Task: estimate the PBEsol result for PbSrFeBiO$_{6}$ (F-43m) (at 3 GPa) (remark: not the ground state).
Answer: unit-cell edge length a 8.067 angstrom, theoretical density 8.297 g/cc, mean nearest-neighbor separation 2.086 angstrom, minimum distance from Sr to its nearest neighbors 2.857 angstrom, largest Sr–ligand distance in the first coordination shell 2.857 angstrom and ΔV/V$_{0}$ -2.233 %

Task: estimate the PBE result for HoCo5Ga (Pnma).
Answer: unit-cell edge length a 7.863 angstrom, b-axis length 4.769 angstrom and c-axis length 10.03 angstrom

Task: estimate the PBEsol result for ordered W$_{0.75}$Mo$_{0.25}$C (Imm2) (+0.75% uniaxial strain along [100]).
Answer: unit-cell edge length a 2.920 angstrom, b-axis length 11.28 angstrom, c-axis length 5.002 angstrom, theoretical density 14.02 g/cc, mean nearest-neighbor separation 2.185 angstrom and minimum distance from C to its nearest neighbors 2.180 angstrom

Q: What does PBE+U give for Li5EuIn (Pnma)?
A: The unit-cell edge length a is 9.519 angstrom, the b-axis length is 5.677 angstrom and the c-axis length is 11.69 angstrom.

Task: estimate the PBE result for Zn$_{3}$Ga (Immm).
Answer: unit-cell edge length a 2.610 angstrom, b-axis length 4.985 angstrom, c-axis length 10.17 angstrom, theoretical density 6.675 g/cc, mean nearest-neighbor separation 2.610 angstrom and minimum distance from Ga to its nearest neighbors 2.610 angstrom

Q: What does PBE+U give for GdFe$_{12}$B$_{6}$ (R-3m)?
A: The unit-cell edge length a is 9.561 angstrom and the c-axis length is 7.429 angstrom.

Q: What does PBE give for iridium?
A: The unit-cell edge length a is 3.870 angstrom, the theoretical density is 22.02 g/cc, the mean nearest-neighbor separation is 2.737 angstrom, the minimum distance from Ir to its nearest neighbors is 2.737 angstrom and the largest Ir–ligand distance in the first coordination shell is 2.737 angstrom.
Experiment gives Ir (Fm-3m) a = 3.84 Å (fcc, 298 K) and a density of 22.42 g/cm³ (fcc, 293 K).

Task: estimate the PBE result for Al$_{2}$In$_{2}$BiAs$_{2}$Sb (Pmm2) (-2% uniaxial strain along [010]).
Answer: unit-cell edge length a 4.453 angstrom, b-axis length 8.573 angstrom, c-axis length 6.319 angstrom, theoretical density 5.261 g/cc, mean nearest-neighbor separation 2.623 angstrom and minimum distance from Al to its nearest neighbors 2.535 angstrom

Q: What does PBE give for AgCu$_{3}$Ni$_{2}$Sn$_{2}$ (Amm2)?
A: The unit-cell edge length a is 4.391 angstrom, the b-axis length is 5.694 angstrom, the c-axis length is 9.466 angstrom, the theoretical density is 9.168 g/cc, the mean nearest-neighbor separation is 2.644 angstrom and the minimum distance from Sn to its nearest neighbors is 2.670 angstrom.

Q: What does PBEsol give for Ba$_{3}$Ti$_{2}$O$_{7}$ (Fmm2) (-1% biaxial strain in the (001) plane)?
A: The unit-cell edge length a is 5.590 angstrom, the b-axis length is 20.87 angstrom, the c-axis length is 5.683 angstrom, the theoretical density is 6.208 g/cc, the mean nearest-neighbor separation is 2.120 angstrom and the minimum distance from Ti to its nearest neighbors is 1.910 angstrom.

Task: estimate the PBEsol result for CoZrN$_{2}$Cl (F222) (+3.6% biaxial strain in the (001) plane).
Answer: unit-cell edge length a 5.221 angstrom, b-axis length 5.435 angstrom, c-axis length 10.70 angstrom, theoretical density 4.674 g/cc, mean nearest-neighbor separation 2.003 angstrom and minimum distance from Co to its nearest neighbors 1.772 angstrom

Task: estimate the PBE result for zinc oxide.
Answer: unit-cell edge length a 3.287 angstrom, c-axis length 5.306 angstrom, theoretical density 5.444 g/cc, mean nearest-neighbor separation 2.003 angstrom, minimum distance from O to its nearest neighbors 2.003 angstrom and largest O–ligand distance in the first coordination shell 2.011 angstrom
Experimentally, it has a = 3.24, c = 5.196 Å (wurtzite) and a density of 5.6 g/cm³ (pigment).

Task: estimate the PBEsol result for fergusonite lanthanum niobate.
Answer: unit-cell edge length a 7.238 angstrom, b-axis length 11.41 angstrom, c-axis length 5.151 angstrom, theoretical density 6.043 g/cc, mean nearest-neighbor separation 1.974 angstrom and ∠(a, c) of the conventional cell 130.1 °
In the lab, it shows a = 5.558, b = 11.529, c = 5.201 Å (monoclinic fergusonite, 300 K, I2/a setting, powder XRD, on the paper's own axes) and a density of 5.906 g/cm³ (monoclinic, powder, X-ray density, XRD unit cell).

Task: estimate the rev-vdW-DF2 result for Cu3GeO4 (Cm) (at 6 GPa).
Answer: unit-cell edge length a 4.704 angstrom, b-axis length 4.004 angstrom, c-axis length 8.831 angstrom, theoretical density 6.716 g/cc, mean nearest-neighbor separation 1.948 angstrom and minimum distance from Ge to its nearest neighbors 1.928 angstrom

Task: estimate the PBEsol result for Sr2NbTiO6 (P4/mmm).
Answer: unit-cell edge length a 5.591 angstrom, c-axis length 3.970 angstrom, theoretical density 5.513 g/cc, mean nearest-neighbor separation 2.138 angstrom, minimum distance from Nb to its nearest neighbors 1.985 angstrom and largest Nb–ligand distance in the first coordination shell 1.987 angstrom

Task: estimate the PBE result for GdZn (Pm-3m) (at 4 GPa).
Answer: unit-cell edge length a 3.530 angstrom, theoretical density 8.401 g/cc, mean nearest-neighbor separation 3.057 angstrom and average distance from the Zn site to its 8 nearest neighbors 3.057 angstrom
In experiments on GdZn (CsCl type, Pm-3m) at ambient pressure, the density is 7.923 g/cm³ (powder, 302 K, X-ray diffraction). In experiments on GdZn (CsCl-type cubic, Pm-3m) at ambient pressure, a = 3.604 Å (300 K, powder XRD).

Task: estimate the PBEsol result for TiTaGe$_{2}$Si$_{2}$ (C2).
Answer: unit-cell edge length a 4.873 angstrom, b-axis length 8.418 angstrom, c-axis length 4.979 angstrom, theoretical density 8.017 g/cc, mean nearest-neighbor separation 2.574 angstrom and ∠(a, c) of the conventional cell 119.2 °

Q: What does PBE give for ordered Ga$_{0.8}$Al$_{0.2}$P (R3m)?
A: The unit-cell edge length a is 3.894 angstrom, the c-axis length is 47.68 angstrom, the theoretical density is 3.667 g/cc and the mean nearest-neighbor separation is 2.383 angstrom.

Q: What does PBEsol give for Na$_{2}$CaOF$_{2}$ (P4/mmm) (+0.5% biaxial strain in the (001) plane)?
A: The unit-cell edge length a is 4.670 angstrom, the c-axis length is 4.547 angstrom, the theoretical density is 2.345 g/cc, the mean nearest-neighbor separation is 2.274 angstrom, the minimum distance from O to its nearest neighbors is 2.274 angstrom and the largest O–ligand distance in the first coordination shell is 2.335 angstrom.

Q: What does PBE+D3(BJ) give for AlBNSb (Pmm2) (at 3 GPa)?
A: The unit-cell edge length a is 2.823 angstrom, the b-axis length is 5.292 angstrom, the c-axis length is 7.900 angstrom, the theoretical density is 4.884 g/cc, the mean nearest-neighbor separation is 1.762 angstrom and the minimum distance from B to its nearest neighbors is 1.336 angstrom.

Task: estimate the PBEsol result for SrPbHfTiO6 (Pmmm) (-1.5% biaxial strain in the (001) plane).
Answer: unit-cell edge length a 3.970 angstrom, b-axis length 5.551 angstrom, c-axis length 5.728 angstrom, theoretical density 8.119 g/cc, mean nearest-neighbor separation 2.120 angstrom and minimum distance from Ti to its nearest neighbors 1.939 angstrom

Task: estimate the PBE result for SrAg2Hg (Cmcm).
Answer: unit-cell edge length a 4.872 angstrom, b-axis length 11.21 angstrom, c-axis length 7.434 angstrom, theoretical density 8.248 g/cc, mean nearest-neighbor separation 2.986 angstrom and minimum distance from Sr to its nearest neighbors 3.330 angstrom

Q: What does PBEsol give for alpha-quartz SiO2 (P3221) (+1% biaxial strain in the (0001) plane)?
A: The unit-cell edge length a is 5.008 angstrom, the c-axis length is 5.446 angstrom, the theoretical density is 2.530 g/cc, the mean nearest-neighbor separation is 1.621 angstrom, the minimum distance from O to its nearest neighbors is 1.621 angstrom and the largest O–ligand distance in the first coordination shell is 1.624 angstrom.
As measured, unstrained SiO2 (α-quartz (low quartz), P3121) has a density of 2.65 g/cm³. As measured, unstrained SiO2 (α-quartz, P3121) has a = 4.913, c = 5.405 Å.

Task: estimate the PBEsol result for Fe$_{2}$Co$_{2}$BC (Pm) (-1.5% uniaxial strain along [100]).
Answer: unit-cell edge length a 4.290 angstrom, b-axis length 2.854 angstrom, c-axis length 4.507 angstrom, theoretical density 7.594 g/cc, mean nearest-neighbor separation 1.887 angstrom and minimum distance from C to its nearest neighbors 1.864 angstrom